Simulation summary

* rock-salt tin antimonide: GGA-PBEsol volume 28.7 Å³/atom [measured: volume = 28.79 Å³/atom (diffraction)]
* hexagonal GaY5N6 in P-6m2, No. 187: r²SCAN volume 16.3 Å³/atom
* cubic SiO2 (silica) in P2_13, No. 198, -1.2% uniaxial deformation along [110]: GGA-PBEsol volume 15.1 Å³/atom [measured: unstrained SiO2 (P213): volume = 15.29 Å³/atom (diffraction)]
* orthorhombic ordered FeSn0.25Ge1.75 in Amm2, No. 38, under biaxial strain of +1% in the (100) plane: GGA-PBEsol volume 14.6 Å³/atom
* Ge5Si7 in P3m1: GFN1-xTB (tight binding) volume 22.9 Å³/atom
* orthorhombic CoMoSi in Amm2, No. 38, +1.5% uniaxial deformation along [001]: GGA-PBEsol volume 12.1 Å³/atom
* Li3Cr2Zn3 in P4mm: SevenNet-l3i5 (machine-learned potential) (remark: doubtful: it relaxed to a cell whose proportions differ from the given one's by over 8%) volume 15.2 Å³/atom
* 3C-SiC in F-43m, -0.5% uniaxial strain along [001]: SCAN volume 10.3 Å³/atom [measured: unstrained SiC (F-43m): volume = 10.35 Å³/atom (diffraction)]
* orthorhombic MoHfSi in Pnma, No. 62: AM05 volume 16.2 Å³/atom
* orthorhombic Ni4Co2FeMn in Pmm2, No. 25, under biaxial strain of +1.5% in the (001) plane: GGA-PBEsol volume 10.7 Å³/atom
* MoReS2Se2 in P-6m2, -0.5% biaxial strain in the (0001) plane: r2SCAN+D3(BJ) volume 18.6 Å³/atom
* trigonal Ga2NAs in P3m1, No. 156, under 5 GPa: GGA-PBEsol volume 15.9 Å³/atom
* tetragonal ordered LiTa0.5Nb0.5O3 in P4mm, No. 99: GGA-PBE volume 12.7 Å³/atom
* trigonal In4Cu7Ni in P-3m1, No. 164, under 16 GPa: r²SCAN volume 13.2 Å³/atom
* HfNb3O8 in Pmmm, +0.8% biaxial strain in the (001) plane: MACE-MPA-0 (machine-learned potential) volume 12.6 Å³/atom
* orthorhombic Pt2VSi3 in Pmc2_1, No. 26, under biaxial strain of -1.2% in the (001) plane: PET-OMAD-S (machine-learned potential) volume 13.9 Å³/atom